First-principles data

With vdW-DF3-opt2, we obtain for orthorhombic ZrSnS3 (Pnma, orthorhombic) an a of 9.211 Å, a unit cell dimension b of 3.723 Å and a unit cell dimension c of 13.735 Å. In the lab, it shows a = 9.188, b = 3.717, c = 13.839 Å (diffraction, on the paper's own axes).